Computed values

Formula, Symmetry, Case, Functional, Remark, Result, lab value
cubic perovskite BZO, -, -, HSE06 hybrid DFT, -, computed band gap 4.7 eV, "band gap 4.8 eV (cubic perovskite, powder, UV-visible spectroscopy)"
NaSbSTe, "Pmm2, #25", -, PET-OMAD-S (machine-learned potential), -, volume 26 Å³/atom, -
ScSbSe2Te, "R3m, #160", +2.25% uniaxial strain parallel to [1-100], PBE+D3(BJ), -, mean transverse strain -0.616 %, -
Zr3Cl4F2, -, "sheet, -0.75% uniaxial strain in its plane, at right angles to a shortest lattice vector", HSE06@PBE, -, computed smallest direct gap 1.884 eV, -
Ir2GeSi, "P21, #4", ε_biax = +0.75% in the (001) plane, PET-MAD-S 1.6 (machine-learned potential), -, volume 14 Å³/atom, -
TaMo2CN2, "P-6m2, #187", -, DFT-LDA, -, density of states within about 0.2 eV of the Fermi level 0.306 states/eV per atom, -
Al2AsSb, "R3m, #160", ε_biax = -0.75% in the (0001) plane, MACE-MPA-0 (machine-learned potential), -, "energy relative to the unstrained cell 1.097 meV/atom; mean in-plane stress, positive in tension -0.899 GPa", -
NbCo2, "Fd-3m, #227", -, DFT (PBEsol), -, density of states within about 0.2 eV of the Fermi level 1.568 states/eV per atom, -
Ge2SiN4, "Cc, #9", "biaxially strained by +1.5% in the (001) plane, cell otherwise fixed", PET-OMAD-S (machine-learned potential), -, "energy relative to the unstrained cell 7.571 meV/atom; mean in-plane stress, positive in tension 7.259 GPa", -
gamma-cuprous iodide, "F-43m, #216", -, GW (G0W0@PBEsol), -, computed band gap 1.9 eV, "band gap 3.1 eV (γ, direct)"
TiSeTe, -, "isolated sheet, cell parameters taken from MoSeTe", DFT (PBEsol), -, mean distance to the nearest neighbour 2.587 Å; height between the outermost atoms 3.528 Å; mean distance from the Ti site to its 6 nearest neighbours 2.635 Å, -
HgZnTe2, "P3m1, #156", ε_biax = +0.75% in the (0001) plane, PET-OMAD-S (machine-learned potential), -, volume 32 Å³/atom, -
gamma-tungstic oxide, -, -1.6% uniaxial strain parallel to [001], SevenNet-0 (machine-learned potential), doubtful, "energy relative to the unstrained cell 1.526 meV/atom; uniaxial stress, positive in tension -1.951 GPa", -
Si3As4, I-43d, -, WC, doubtful: it includes the strain energy of another functional's geometry, formation energy 0.2 eV/atom, -
In2Al2As2SbP, "Pm, #6", "biaxially strained by +2% in the (100) plane, cell otherwise fixed", DFT (PBE), -, mean distance to the nearest neighbour 2.556 Å; shortest distance from P to its first shell of neighbours 2.442 Å; longest distance from P to its first shell of neighbours 2.671 Å, -
MgAl, "Imma, #74", -, EAM (force field), -, volume 19 Å³/atom, -
AgW2O6, "Fm-3m, #225", -, r2SCAN meta-GGA, -, computed band gap 0.0 eV, -
Sb (elemental antimony), "P63/mmc, #194", -, PBE+D3(BJ), doubtful, energy relative to the R-3m structure 178.5 meV/atom, -
wurtzite GaP, P63mc, -0.8% biaxial strain in the (10-10) plane, DFT (PBE), -, "hole mass (harmonic mean over directions) 0.253 m_e; energy relative to the unstrained cell 1.588 meV/atom; mean in-plane stress, positive in tension -1.417 GPa", unstrained GaP (phase not stated): hole mass 0.6 m_e (4 K)
EuIn2As2, "P63/mmc, #194", +2% uniaxial strain parallel to [1-100], DFT (PBEsol), doubtful, density of states within about 0.2 eV of the Fermi level 0.255 states/eV per atom; spin polarisation near the Fermi level 83.65 %, -
AlCu3, Pmm2, -, RPBE, -, density of states within about 0.2 eV of the Fermi level 0.279 states/eV per atom, -
Rb6GaAlO6, Cm, -1.2% biaxial strain in the (001) plane, DFT (PBE), -, computed band gap 2.5 eV, -
HfZrSn2O8, "P422, #89", -, r2SCAN meta-GGA, doubtful, hole mass (harmonic mean over directions) 1.786 m_e, -
HfNbN2, "P-6m2, #187", +1% uniaxial strain parallel to [11-20], DFT (PBE), -, computed band gap 0.0 eV, -